Calculated properties

According to DFT (PBE), monoclinic Ge3SiO8 (P2) (under uniaxial strain of +4.5% in the [100] direction, other dimensions fixed) has a static dielectric constant of 17.0.
According to LAK, rhombohedral ScInN2 (scandium indium nitride) (R-3m) (under biaxial strain of +2% in the (0001) plane) has an energy relative to the unstrained cell of 12.72 meV/atom and a mean in-plane stress, positive in tension of 8.497 GPa.
According to PET-OMat-S (machine-learned potential), monoclinic Ni4SiHf3 (Pm) has a volume of 15.0 Å³ per atom.
At the DFT (PBEsol) level, a 2D sheet of tantalum dioxide shows a density of states within about 0.2 eV of the Fermi level of 0.879 states/eV per atom.
According to SevenNet-l3i5 (machine-learned potential), CdSnO3 (R32) has an elastic constant C44 of 42.74 GPa, a Poisson's ratio (Hill average) of 0.360, a longitudinal speed of sound in a polycrystal of 5.336 km/s, a transverse speed of sound in a polycrystal of 2.494 km/s and an elastic Debye temperature of 350.8 K. When CdSnO3 (perovskite structure, Pnma) is measured, the longitudinal speed of sound is 6.33 km/s (polycrystal) and the transverse speed of sound is 3.38 km/s (polycrystal).
At the DFT (PBE) level, trigonal Ag5Pb2O6 (silver lead oxide) (P-31m) (under biaxial strain of -1.5% in the (11-20) plane) shows a theoretical band gap of 0.00 eV. In experiments on unstrained Ag5Pb2O6 (P-31m), the band gap is 0 eV (a metal, no gap).
According to DFT (PBE), hexagonal intermetallic FePtNi2 (P-6m2) has a magnetic moment of 1.07 μB per atom.
At the DFT (PBE) level, trigonal TiSiC2 (P3m1) (under biaxial strain of +1.2% in the (0001) plane) shows a strain normal to the (0001) plane of -1.396 %.
According to MACE-MPA-0 (machine-learned potential), rhombohedral HfZr4Se10 (hafnium zirconium selenide) (R-3m) has a formation energy of -1.04 eV per atom.
According to r2SCAN meta-GGA, SnSi2CGe2 (P3m1) (-3% uniaxial strain along [0001]) (remark: doubtful) has a density of states within about 0.4 eV of the Fermi level of 0.081 states/eV per atom.
According to r2SCAN meta-GGA, trigonal intermetallic Ag3In (P-3m1) (biaxially strained by +2.4% in the (0001) plane, cell otherwise fixed) has a theoretical band gap of 0.00 eV.
According to PBE+D3(BJ), AlTaSe4 (P-6m2) (at 1 GPa) has a change in volume of -2.039 %.
According to DFT-LDA, tetragonal BaPd2P2 (barium palladium phosphide) (P4/mmm) (external pressure of 0.5 GPa) has a density of states within about 0.2 eV of the Fermi level of 0.340 states/eV per atom.
At the DFT (PBEsol) level, hexagonal CaNa4CS (P-6m2) (remark: doubtful) shows a density of states within about 0.2 eV of the Fermi level of 0.127 states/eV per atom.
According to rev-vdW-DF2, orthorhombic B2NP (Pmm2) (external pressure of 0.5 GPa) has a longest distance from B to its first shell of neighbours of 1.555 Å and a change in volume of -1.754 %.
According to PET-OMat-S (machine-learned potential), orthorhombic intermetallic CoNiSn2 (Pnnm) has a formation energy of -0.14 eV per atom.
According to DFT (PBE), cubic calcium stannate has a theoretical smallest direct gap of 2.478 eV.
According to WC, monoclinic Ni4V4GeSi3 (Pm) has a density of states within about 0.4 eV of the Fermi level of 0.816 states/eV per atom.
At the r2SCAN meta-GGA level, cubic intermetallic CoNiAl2 (Fm-3m) shows a density of states within about 0.2 eV of the Fermi level of 0.208 states/eV per atom, a mean Fermi velocity of 8.814 10⁵ m/s, a spin polarisation near the Fermi level of 42.99 %, a shear modulus (Hill average) of 113.5 GPa, a Young's modulus (Hill average) of 279.4 GPa and an elastic constant C11 of 278.3 GPa.
At the DFT-LDA level, tetragonal Ca4SbBiO (I4mm) shows an electron effective mass of 0.18 electron masses.
According to MACE-MPA-0 (machine-learned potential), monoclinic SnCdGe2O7 (C2) ([100] axis strained uniaxially by -2%) has an energy relative to the unstrained cell of 2.041 meV/atom and a uniaxial stress, positive in tension of -2.438 GPa.
At the PBE0 level, tetragonal MgPbTi2O6 (magnesium lead titanium oxide) (I4mm) shows a theoretical band gap of 4.35 eV.
According to GFN1-xTB (tight binding), rhombohedral SnSi3 (tin silicide) (R3m) (under biaxial strain of +1.5% in the (0001) plane) has a volume of 24.9 Å³ per atom.
According to rSCAN, hexagonal tungsten phosphide (P-6m2) has a theoretical band gap of 0.00 eV. Experimentally, WP (B31, Pnma) has a band gap of 0 eV (a metal, no gap).
According to r2SCAN meta-GGA, trigonal NaK3Te2O8 (P-3m1) has an elastic constant C33 of 89.22 GPa, an elastic constant C44 of 9.68 GPa, a Poisson's ratio (Hill average) of 0.286, a longitudinal speed of sound in a polycrystal of 3.814 km/s, a transverse speed of sound in a polycrystal of 2.087 km/s and an elastic Debye temperature of 267.7 K.
At the r2SCAN meta-GGA level, tetragonal intermetallic CuIn (P4/mmm) (relaxed from Cmmm) shows a density of states within about 0.2 eV of the Fermi level of 0.342 states/eV per atom.
At the DFT (PBE) level, hexagonal intermetallic HfMn6Sn6 (P6/mmm) shows a density of states within about 0.4 eV of the Fermi level of 0.524 states/eV per atom, a spin polarisation near the Fermi level of -2.76 % and a largest spin moment on one atom of 2.201 μB. Experiment gives it an ordered moment of 2.18 μB (powder, for Mn, 2 K, neutron diffraction).
At the DFT (PBEsol) level, ZnCNi3 (Pm-3m) (on the lattice of MgCNi3) shows a density of states within about 0.2 eV of the Fermi level of 0.858 states/eV per atom and a largest spin moment on one atom of 0.000 μB.
According to MACE-MPA-0 (machine-learned potential), tetragonal Sr2HfTiO6 (strontium hafnium titanium oxide) (I4/m) has a formation energy of -3.41 eV per atom.
At the DFT (PBEsol) level, fluorite-type CoSi2 (Fm-3m) shows a lattice constant a of 5.313 Å, a density of 5.097 g/cm³, a mean distance to the nearest neighbour of 2.301 Å and a shortest distance from Co to another atom of 2.301 Å. In experiments on it, a = 5.37 Å (CaF2 type) and the density is 4.9 g/cm³ (300 K).
At the DFT (PBEsol) level, tetragonal intermetallic MnPtNi6 (P4/mmm) ([110] axis strained uniaxially by -1%) shows a lattice constant a of 3.536 Å, a lattice constant c of 7.161 Å, a density of 11.17 g/cm³, a mean distance to the nearest neighbour of 2.480 Å, a shortest distance from Ni to its first shell of neighbours of 2.478 Å and a longest distance from Ni to its first shell of neighbours of 2.555 Å.
At the DFT (PBEsol) level, monoclinic InAl7N8 (indium aluminum nitride) (Cm) ([100] axis strained uniaxially by -0.8%) shows an energy relative to the unstrained cell of 0.656 meV/atom and a uniaxial stress, positive in tension of -2.271 GPa.